Calculated properties

BeCd3O4 (space group I-42m); GGA-PBEsol; ρ: 6.471 g/cm^3; mean nearest-neighbour distance: 1.867 Å; unit-cell edge length a: 4.767 Å; c-axis length: 9.264 Å; avg. NN distance at the Cd site (4 neighbors): 2.200 Å
LiZnN (space group P-43m, #215); LDA; ρ: 4.974 g/cm^3; mean nearest-neighbour distance: 2.102 Å; unit-cell edge length a: 4.867 Å [measured: LiZnN (antifluorite type, F-43m): density 4.61 g/cm³]
Ge3C (space group P6_3mc, #186); r²SCAN; ρ: 5.563 g/cm^3; mean nearest-neighbour distance: 2.130 Å; unit-cell edge length a: 3.611 Å; c-axis length: 12.16 Å; avg. NN distance at the C site (4 neighbors): 2.127 Å
MgI2 (space group P4/mmm); PBE+D3(BJ); ρ: 3.258 g/cm^3; mean nearest-neighbour distance: 2.780 Å; unit-cell edge length a: 5.559 Å; avg. NN distance at the Mg site (4 neighbors): 2.780 Å [measured: MgI2 (P-3m1): density 4.43 g/cm³ (observed density)]
Sc3PO7 (space group R3m, #160); GGA-PBEsol; ρ: 3.216 g/cm^3; mean nearest-neighbour distance: 1.790 Å; unit-cell edge length a: 8.305 Å; c-axis length: 7.205 Å; avg. NN distance at the Sc site (5 neighbors): 2.062 Å
B1 InAs; GGA-PBE; ρ: 6.626 g/cm^3; mean nearest-neighbour distance: 2.875 Å; unit-cell edge length a: 5.751 Å; minimum distance from In to any other atom: 2.875 Å [measured: InAs (cubic, F-43m): density 5.667 g/cm³ (300 K)]
Ga2TeSe (space group P-6m2, #187), P-6m2 atomic arrangement with 5% mixed pairs; PBE+D3(BJ); ρ: 5.274 g/cm^3; mean nearest-neighbour distance: 2.511 Å; unit-cell edge length a: 3.933 Å; c-axis length: 32.53 Å
AlGa3N4 (space group Pmm2, #25); PBE+D3(BJ); ρ: 4.812 g/cm^3; mean nearest-neighbour distance: 1.842 Å; unit-cell edge length a: 3.205 Å; b: 5.669 Å; c-axis length: 5.549 Å; avg. NN distance at the Ga site (3 neighbors): 1.859 Å
Pd3Co2NiSi3 (space group Pm, #6); GGA-PBEsol; ρ: 8.621 g/cm^3; mean nearest-neighbour distance: 2.294 Å; unit-cell edge length a: 5.960 Å; b: 3.508 Å; c-axis length: 6.068 Å; angle between the a and c axes of the conventional cell: 118.3 deg
Cd2ZnSe3 (space group Imm2, #44); GGA-PBEsol; ρ: 5.581 g/cm^3; mean nearest-neighbour distance: 2.508 Å; unit-cell edge length a: 4.181 Å; b: 12.59 Å; c-axis length: 5.960 Å; avg. NN distance at the Se site (4 neighbors): 2.573 Å
Hf2SnO6 (space group C2); GGA-PBEsol; ρ: 4.562 g/cm^3; mean nearest-neighbour distance: 1.930 Å; unit-cell edge length a: 10.41 Å; b: 6.057 Å; c-axis length: 6.600 Å; angle between the a and c axes of the conventional cell: 91.61 deg
CdZnO2 (space group P4/mmm, #123); GGA-PBE; ρ: 7.169 g/cm^3; mean nearest-neighbour distance: 2.293 Å; unit-cell edge length a: 3.255 Å; c-axis length: 4.586 Å; avg. NN distance at the Cd site (6 neighbors): 2.299 Å
TiMoCo6 (space group P4/mmm, #123); GGA-PBEsol; ρ: 9.326 g/cm^3; mean nearest-neighbour distance: 2.490 Å; unit-cell edge length a: 4.998 Å; c-axis length: 3.545 Å; avg. NN distance at the Ti site (12 neighbors): 2.507 Å
Y3Ga4N7 (space group C2/m, #12); r²SCAN; ρ: 6.324 g/cm^3; mean nearest-neighbour distance: 2.111 Å; unit-cell edge length a: 15.15 Å; b: 3.170 Å; c-axis length: 7.727 Å; angle between the a and c axes of the conventional cell: 114.3 deg
V3CdN (space group Pm-3m, #221); GGA-PBE; ρ: 7.135 g/cm^3; mean nearest-neighbour distance: 2.177 Å; unit-cell edge length a: 4.020 Å; avg. NN distance at the V site (2 neighbors): 2.010 Å
1T-NiTe2; PBE+D3(BJ); ρ: 7.984 g/cm^3; mean nearest-neighbour distance: 2.575 Å; unit-cell edge length a: 3.837 Å; c-axis length: 5.121 Å; avg. NN distance at the Ni site (6 neighbors): 2.575 Å [measured: density 7.73 g/cm³ (melonite, calculated from X-ray cell), a = 3.855 Å (CdI2-type trigonal (1T), 300 K, powder XRD)]